Q: What does hybrid DFT (HSE06) give for Ti₆Ga₂C (P4/mmm) (ε_[001] = -2%, uniaxial)?
A: The calculated band gap is 0.00 eV.

Q: What does hybrid DFT (HSE06) give for YO₂ (Immm) (constrained to the LaO₂ lattice)?
A: The calculated band gap is 4.67 eV.

Q: What does DFT (r2SCAN) give for Sr₃Sc₂O₇ (I4/mmm) (constrained to the Ba₃Sc₂O₇ lattice)?
A: The calculated band gap is 0.00 eV.

Q: What does HSEsol give for Mn₂Ni₃Cu (P4/mmm) (constrained to the Mn₂Pd₃Cu lattice) (remark: doubtful: it relaxed to a cell whose proportions differ from the given one's by over 8%)?
A: The calculated band gap is 0.00 eV.

Task: estimate the DFT (PBEsol) result for Ru₃InSiGe (I4/mmm).
Answer: calculated band gap 0.00 eV

Q: What does DFT (PBEsol) give for RuRh3Pt4 (P4/mmm) (on the lattice of RuRh3Al4)?
A: The calculated band gap is 0.00 eV.

Q: What does r²SCAN+SOC give for HfTa₂TiN₂ (Pm)?
A: The calculated band gap is 0.00 eV.

Q: What does hybrid DFT (HSE06) give for YNi₂GeAs (I4mm) (constrained to the YNi₂GeP lattice)?
A: The calculated band gap is 0.00 eV.

Q: What does optB88-vdW give for BaPtAu₄ (Cmmm)?
A: The calculated band gap is 0.00 eV.

Q: What does hybrid DFT (HSE06) give for ZrSeTe (C2/m) (remark: doubtful)?
A: The calculated band gap is 0.22 eV.

Q: What does HISS give for La₄O (Pm3̄m) (-2.4% biaxial strain in (110), no Poisson relaxation)?
A: The calculated band gap is 0.00 eV.

Task: estimate the LAK result for MgHgSn₂P₄ (I4̄) (ε_[001] = +1.6%, uniaxial).
Answer: calculated band gap 1.33 eV

Task: estimate the hybrid DFT (HSE06) result for beta-cuprous mercuric iodide (I4̄2m).
Answer: calculated band gap 1.95 eV
Experiment gives Cu2HgI4 (I-42m) a band gap of 1.96 eV (film, optical measurement).

Q: What does OFR2 give for CaNbO₃ (I4/mcm)?
A: The calculated band gap is 0.00 eV.

Q: What does M06-SX give for ordered In₀.₅Ga₀.₅As (P3m1)?
A: The calculated band gap is 0.51 eV.
In experiments on In0.5Ga0.5As (alloy, F-43m), the band gap is 0.81 eV.

Q: What does hybrid DFT (HSE06) give for TaNb₃V₄Al₄ (Pmm2) (+1% biaxial strain in (001), no Poisson relaxation)?
A: The calculated band gap is 0.00 eV.